Calculated properties

Calculations on TiVFeCo (space group F$\bar{4}$3m) (+1.6% equibiaxial strain in (001)) with r2SCAN meta-GGA (remark: doubtful) yield a volumetric mass density of 6.867 g/cc, an average distance from each atom to its closest neighbor of 2.560 Å, a shortest V–X distance (X in the first shell) of 2.560 Å, a longest V–neighbour distance in the first coordination sphere of 2.560 Å and an out-of-plane strain normal to (001) of -0.954 %.

Calculations on WAu5 (space group P-62m) with DFT-LDA yield a mean atomic volume of 16.3 Å^3/atom.

Calculations on RhNiAl$_{2}$ (space group Pmma) with GGA-PBEsol yield an enthalpy of formation of -0.86 eV atom⁻¹.

Calculations on BaMgCu (space group P4/nmm) (lattice fixed to that of BaMgAu) with GGA-PBEsol yield a bulk elastic modulus of 18 GPa.

With r2SCAN meta-GGA, we obtain for Sr$_{4}$Ni$_{3}$PdIn$_{4}$ (space group Pm) (-2% equibiaxial strain in (010)) (remark: doubtful) an E(ε) − E(0) of 4.968 meV/atom.

With HSE06 hybrid DFT, we obtain for NbMoSe$_{4}$ (space group Cmm2) (remark: doubtful: it includes the strain energy of another functional's geometry) an enthalpy of formation of -0.85 eV atom⁻¹.

With r²SCAN+D3(BJ), we obtain for orthorhombic mercuric oxide (-1.6% equibiaxial strain in (010)) an electron band mass of 0.92 m0.

Calculations on TiMoReS6 (space group P3m1) (on the lattice of TiMoReSe6) with HSE06 hybrid DFT yield a calculated VBM–CBM gap of 0.00 eV.

Calculations on NiGe$_{2}$ (nickel digermanide) (space group Cmce) with MGGAC yield a calculated VBM–CBM gap of 0.00 eV.

With EAM (force field), we obtain for Ti2TaCu6 (space group P6/mmm) (at 4.5 GPa) a mean atomic volume of 13.4 Å^3/atom.

Calculations on Nb$_{2}$WReS$_{8}$ (space group Pmm2) (lattice fixed to that of Nb$_{2}$WReSe$_{8}$) with r²SCAN+rVV10 (remark: doubtful: two programs disagree under rVV10) yield a largest local magnetic moment (spin contribution) of 0.462 μB.

Calculations on GaAl$_{5}$P$_{4}$As$_{2}$ (space group Cm) with PET-OMAD-S+D3(BJ) (machine-learned potential) yield a mean atomic volume of 20.6 Å^3/atom.

With rev-vdW-DF2, we obtain for CaPbTl$_{2}$Se$_{2}$Br$_{2}$ (space group R3m) a mean atomic volume of 32.0 Å^3/atom.

Calculations on C$_{6}$H$_{6}$F$_{8}$O$_{6}$ (space group C2/c) (P = 1 GPa) with rVV10 yield a calculated smallest direct gap of 4.770 eV.

Calculations on Rb$_{2}$HgSnSe$_{4}$ (space group I$\bar{4}$2m) with r2SCAN meta-GGA yield a calculated smallest direct gap of 1.945 eV.

With r2SCAN meta-GGA, we obtain for MgCdGe (space group F$\bar{4}$3m) (ε_[111] = +2.25%, uniaxial) a lattice constant a of 6.442 Å, a volumetric mass density of 5.204 g/cc, an average distance from each atom to its closest neighbor of 2.776 Å, a shortest Cd–X distance (X in the first shell) of 2.777 Å, a longest Cd–neighbour distance in the first coordination sphere of 2.827 Å and a mean strain normal to the load axis of -0.486 %.

With SevenNet-0 (machine-learned potential), we obtain for CoNi$_{7}$B$_{4}$ (space group Amm2) (remark: without LO-TO splitting) a highest phonon wavenumber at q = 0 (without LO–TO splitting) of 523 cm-1.

With GGA-PBEsol, we obtain for AuAg4 (space group I4/m) (remark: without LO-TO splitting) a highest phonon wavenumber at q = 0 (without LO–TO splitting) of 159 cm-1.

In experiments on SiO2 (amorphous), the electron mass is 0.5 m_e (film, tunnelling effective mass, thermally grown thin oxide, Fowler-Nordheim tunnelling). Calculations on β-cristobalite silica (space group I$\bar{4}$2d) with optB88-vdW yield an electron band mass of 0.57 m0.

Calculations on PdGa (space group Pm$\bar{3}$m) with r2SCAN meta-GGA yield a bulk elastic modulus of 154 GPa.

Experimentally, Ca2PI (R-3m) has a volume of 29.75 Å³/atom (diffraction). With SCAN, we obtain for Ca$_{2}$PI (space group P3m1) a mean atomic volume of 32.8 Å^3/atom.

With DFT-LDA, we obtain for Ti4TaC5 (space group I4/m) (at 15 GPa) a mean atomic volume of 9.5 Å^3/atom.

With r2SCAN meta-GGA, we obtain for a 2D sheet of AlOCl (aluminum oxychloride) (lattice fixed to that of VOCl) an EA of 2.33 eV.

Calculations on Li$_{2}$CdTe$_{2}$ (space group P2$_{1}$/m) with r2SCAN meta-GGA yield a shortest Te–X distance (X in the first shell) of 2.778 Å and a longest Te–neighbour distance in the first coordination sphere of 3.557 Å.

With HSE12, we obtain for HfNbTaTiC4 (space group P-1) (-2.4% biaxial strain in the (100) plane, other dimensions held) a calculated VBM–CBM gap of 0.00 eV.

Calculations on Pt$_{7}$In$_{3}$ (space group C2/m) (ε_[010] = +1.6%, uniaxial) with r2SCAN meta-GGA yield a longest In–neighbour distance in the first coordination sphere of 3.133 Å and a mean strain normal to the load axis of -0.621 %.

Calculations on In$_{4}$Al$_{3}$Sb$_{7}$ (space group R3m) (-1.5% equibiaxial strain in (0001)) with GGA-PBEsol yield a calculated smallest direct gap of 0.166 eV.

Calculations on P4S9 (space group P21/c) (-2% uniaxial strain along [100]) with r²SCAN+D4 (remark: doubtful) yield an electron band mass of 1.57 m0.

With r²SCAN+rVV10, we obtain for H$_{4}$CdO$_{2}$F$_{2}$ (space group C2/m) an enthalpy of formation of -1.54 eV atom⁻¹.

Calculations on Ti$_{6}$IrGa$_{2}$ (space group P$\bar{6}$2m) with MACE-MPA-0 (machine-learned potential) yield a bulk elastic modulus of 129 GPa.

Calculations on Y$_{2}$Ga$_{2}$Se (space group R$\bar{3}$m) (ε$_{biax}$ = +3% in the (0001) plane, all other strains zero) with GGA-PBEsol yield a calculated VBM–CBM gap of 0.00 eV.

Calculations on MoRuSi (space group P$\bar{6}$m2) with GGA-PBEsol yield a density of electronic states g(E) within roughly 0.2 eV on either side of the Fermi level of 0.380 states/eV per atom, an average electron speed at the Fermi level of 5.243 10⁵ m/s, a G$_{H}$ of 101.3 GPa, an E$_{VRH}$ of 270.1 GPa, a C11 of 457.7 GPa and a C12 of 300.0 GPa.